WC predicts that AuPtTi (P4/nmm, No. 129) has a D(E) averaged from about 0.2 eV below to about 0.2 eV above EF of 0.434 states/eV per atom.
PBEsol gives Pt2Ta (Cmcm, No. 63) (under uniaxial strain of -0.75% in the [100] direction) a D(E) averaged from about 0.2 eV below to about 0.2 eV above EF of 0.419 states/eV per atom, an E_strain of 9.296 meV atom⁻¹ and a σ_uniaxial (tensile > 0) of -3.249 GPa.
LDA gives Pt2TaMg (P4/mmm, No. 123) a D(E) averaged from about 0.2 eV below to about 0.2 eV above EF of 0.367 states/eV per atom and a mean Fermi velocity ⟨vF⟩ of 6.592 10⁵ m/s.
PBEsol predicts that In4NAs3 (R3m) (-2.4% biaxial strain in the (0001) plane) has a D(E) averaged from about 0.2 eV below to about 0.2 eV above EF of 0.118 states/eV per atom, an E_strain of 10.36 meV atom⁻¹ and an avg. in-plane stress (+ = tension) of -2.876 GPa.
r²SCAN+rVV10 predicts that SrLuZn2Ga2 (P-3m1) has a D(E) averaged from about 0.2 eV below to about 0.2 eV above EF of 0.370 states/eV per atom.
r2SCAN predicts that D03 triiron aluminide (-1% biaxial strain parallel to (001)) has a D(E) averaged from about 0.2 eV below to about 0.2 eV above EF of 0.805 states/eV per atom, a mean Fermi velocity ⟨vF⟩ of 3.381 10⁵ m/s, a spin polarization near EF of -58.64 %, a largest atomic spin magnetic moment of 2.674 μ_B, an E_strain of -4.723 meV atom⁻¹ and an avg. in-plane stress (+ = tension) of 2.953 GPa. In the lab, unstrained Fe3Al (Fm-3m) shows an ordered moment of 2.18 μB (for Fe).
HSE06 gives CoCuAl (I4mm) (-1.2% uniaxial strain along [110]) a D(E) averaged from about 0.2 eV below to about 0.2 eV above EF of 0.285 states/eV per atom and a mean Fermi velocity ⟨vF⟩ of 7.009 10⁵ m/s.
r2SCAN predicts that W6IrNi (Pm-3) (on the lattice of Nb6IrNi) has a D(E) averaged from about 0.2 eV below to about 0.2 eV above EF of 1.218 states/eV per atom.
rMS-RPBEl gives NbW2 (Cmcm, No. 63) a D(E) averaged from about 0.2 eV below to about 0.2 eV above EF of 0.413 states/eV per atom.
HISS gives La2Rh2AlSi (P4mm) a D(E) averaged from about 0.2 eV below to about 0.2 eV above EF of 0.354 states/eV per atom, a Hill shear modulus of 45.95 GPa, a Young's modulus (Voigt–Reuss–Hill average) of 112.2 GPa, an elastic stiffness c11 of 179.6 GPa, an elastic stiffness c12 of 61.64 GPa and an elastic stiffness c13 of 37.08 GPa.
PBEsol+SOC predicts that WRh4 (I4/mmm) has a D(E) averaged from about 0.2 eV below to about 0.2 eV above EF of 1.068 states/eV per atom.
LDA predicts that HfTiBS (P-3m1) has a D(E) averaged from about 0.2 eV below to about 0.2 eV above EF of 0.493 states/eV per atom.
HSEsol gives TiRu3Al2 (Cmmm) a D(E) averaged from about 0.2 eV below to about 0.2 eV above EF of 0.439 states/eV per atom.
r2SCAN gives ZnCoMn2 (P4mm, No. 99) a D(E) averaged from about 0.2 eV below to about 0.2 eV above EF of 0.743 states/eV per atom, a mean Fermi velocity ⟨vF⟩ of 2.688 10⁵ m/s, a spin polarization near EF of -49.41 % and a largest atomic spin magnetic moment of 3.960 μ_B.
r2SCAN gives TmBi2S4Br (P4/mmm) a D(E) averaged from about 0.2 eV below to about 0.2 eV above EF of 0.748 states/eV per atom, a spin polarization near EF of -83.21 % and a largest atomic spin magnetic moment of 1.681 μ_B.
HSE06 gives AlCa3N3 (P4/mmm, No. 123) (+2% [001] uniaxial strain, lateral dimensions fixed) a D(E) averaged from about 0.2 eV below to about 0.2 eV above EF of 0.128 states/eV per atom, an E_strain of 2.991 meV atom⁻¹ and a σ_uniaxial (tensile > 0) of 2.876 GPa.
HSE06 predicts that CuPt2Mo4Nb (P-4m2, No. 115) has a D(E) averaged from about 0.2 eV below to about 0.2 eV above EF of 0.526 states/eV per atom.
LDA predicts that SbSeH (P-1, No. 2) has a D(E) averaged from about 0.2 eV below to about 0.2 eV above EF of 0.300 states/eV per atom.
HSE12 predicts that Co3WTi4 (P4/mmm, No. 123) has a D(E) averaged from about 0.2 eV below to about 0.2 eV above EF of 0.535 states/eV per atom.
PBEsol gives HfScSb (P4/nmm, No. 129) a D(E) averaged from about 0.2 eV below to about 0.2 eV above EF of 0.837 states/eV per atom, an intraband plasma frequency ωp (isotropic average) of 3.510 eV, a ħω_p,ab of 4.049 eV, an ωp ∥ c of 2.042 eV, a bulk resistivity × MFP, directional mean of 14.53 10⁻¹⁶ Ω m² and a product of resistivity and electron mean free path in the ab plane of 11.02 10⁻¹⁶ Ω m².
HSE06 gives MoNbN (P4/nmm, No. 129) ((001)-plane biaxial strain: +2%, cell clamped out of plane) a D(E) averaged from about 0.2 eV below to about 0.2 eV above EF of 0.281 states/eV per atom, an E_strain of 23.14 meV atom⁻¹ and an avg. in-plane stress (+ = tension) of 14.60 GPa.
r2SCAN predicts that orthorhombic PtSi (Pnma) (+4.5% shear strain between [010] and [100]) has a D(E) averaged from about 0.2 eV below to about 0.2 eV above EF of 0.231 states/eV per atom, an E_strain of 5.099 meV atom⁻¹ and a tangential stress of 2.359 GPa.
PBEsol gives TiAu4Ag (C2/m) (remark: doubtful: the cells may differ in a second way, such as a distortion that only some of them made, so their differences needn't come from the stated change) a D(E) averaged from about 0.2 eV below to about 0.2 eV above EF of 0.596 states/eV per atom, an intraband plasma frequency ωp (isotropic average) of 4.079 eV and a bulk resistivity × MFP, directional mean of 14.76 10⁻¹⁶ Ω m².
PBEsol predicts that HgLaS2 (Pmma, No. 51) has a D(E) averaged from about 0.2 eV below to about 0.2 eV above EF of 0.605 states/eV per atom.
LDA predicts that Ga2Zn (C2/m) has a D(E) averaged from about 0.2 eV below to about 0.2 eV above EF of 0.353 states/eV per atom.
LDA predicts that Al2In2PSb3 (R3m, No. 160) has a D(E) averaged from about 0.2 eV below to about 0.2 eV above EF of 0.053 states/eV per atom.
LDA predicts that WAlO4 (Cmmm) has a D(E) averaged from about 0.2 eV below to about 0.2 eV above EF of 0.223 states/eV per atom.
LDA gives CoFe2 (I4/mmm, No. 139) (at 16 GPa) a D(E) averaged from about 0.2 eV below to about 0.2 eV above EF of 0.807 states/eV per atom, a mean Fermi velocity ⟨vF⟩ of 3.630 10⁵ m/s, a spin polarization near EF of -21.46 % and a largest atomic spin magnetic moment of 2.483 μ_B.
optB88-vdW predicts that ZrSe (P4/nmm, No. 129) has a D(E) averaged from about 0.2 eV below to about 0.2 eV above EF of 0.630 states/eV per atom.
r2SCAN gives Ga2Hf5C3 (R-3m, No. 166) (at 12 GPa) a D(E) averaged from about 0.2 eV below to about 0.2 eV above EF of 0.216 states/eV per atom.
PBEsol predicts that CuWHf2 (P4/mmm, No. 123) (at the lattice parameters of Ti2WCu) has a D(E) averaged from about 0.2 eV below to about 0.2 eV above EF of 0.745 states/eV per atom and a mean Fermi velocity ⟨vF⟩ of 4.660 10⁵ m/s.
HSE06 gives W4VC5 (P-6m2) a D(E) averaged from about 0.2 eV below to about 0.2 eV above EF of 0.217 states/eV per atom.